Simulation summary

We ran DFT-PBEsol on SrCu2SiSe2Te2 [C2, monoclinic] and found that its formation energy is -0.56 eV per atom.
When BaLaO [P4/nmm, tetragonal] is calculated with r2SCAN+D3(BJ)-ATM, the formation energy is -1.99 eV per atom.
We ran DFT-r2SCAN on Cs2BiF6 [P-3m1] and found that its unit-cell parameter a is 6.505 Å, its unit-cell parameter c is 5.019 Å, its crystal density is 5.317 g/cm3, its average distance from each atom to its closest neighbor is 2.350 Å and its average bond length from Cs to its 12 closest atoms is 3.224 Å.
When Mg4HgSSe4 [R3m] is calculated with DFT-r2SCAN, the harmonic average of the effective mass of holes over crystal directions is 0.378 m₀.
When TiCuAl6 [Cmmm, orthorhombic] is calculated with PET-OMAD-S (machine-learned potential), the lowest optical phonon frequency at Γ (imaginary shown as negative) is 39.31 cm-1.
We ran DFT-HSE06 on Ni8Sn [I4/mmm, tetragonal] (under biaxial strain of +1.5% in the (001) plane) (remark: doubtful: it relaxed to a cell whose proportions differ from the given one's by over 8%) and found that its mean atomic volume is 12.2 Å³/atom.
When davemaoite (CaSiO3) [Pm-3m, cubic] is calculated with r2SCAN50, the mean atomic volume is 8.8 Å³/atom. In the lab, CaSiO3 (P-1) shows a volume of 13.23 Å³/atom (diffraction).
When CrNi2Ag [P4/mmm] is calculated with DFT-PBEsol, the elastic stiffness c13 is 153.0 GPa, the elastic stiffness c33 is 261.1 GPa, the elastic stiffness c44 is 97.71 GPa, the Poisson's ratio from the Hill-averaged bulk and shear moduli is 0.321, the longitudinal sound speed in the polycrystalline material is 5.674 km s⁻¹ and the S-wave velocity of the polycrystalline material is 2.915 km s⁻¹.
We ran DFT (LDA) on PdTe5 [P2/m, monoclinic] and found that its mean atomic volume is 27.2 Å³/atom.
We ran r2SCAN+rVV10 on TaTe2 [R3m, rhombohedral] and found that its lowest optical phonon frequency at Γ (imaginary shown as negative) is 103.0 cm-1.
When PtSBr2 [P21/m, monoclinic] is calculated with r2SCAN+rVV10 (remark: without LO-TO splitting), the highest-frequency Γ mode without LO–TO splitting is 395 cm-1.
When Ti7Ir [Pm-3, cubic] is calculated with DFT-r2SCAN, the crystal density is 6.703 g/cm3, the average distance from each atom to its closest neighbor is 2.578 Å, the unit-cell parameter a is 5.074 Å and the average Ti-site bond length (first coordination sphere) is 2.936 Å.
When CoGe [Pnma, orthorhombic] is calculated with DFT-HSE06, the formation energy is 0.06 eV per atom.
When InY2AlN4 [I-4] is calculated with evGW@r2SCAN, the calculated E_g (direct) is 3.069 eV.
When CoNiCuSn2 [P3m1, trigonal] (under biaxial strain of +2% in the (11-20) plane) is calculated with r2SCAN-L, the mean atomic volume is 16.2 Å³/atom.
When Ca3Al3Si2NbO14 [P321] is calculated with DFT-PBEsol, the incompressibility is 109 GPa.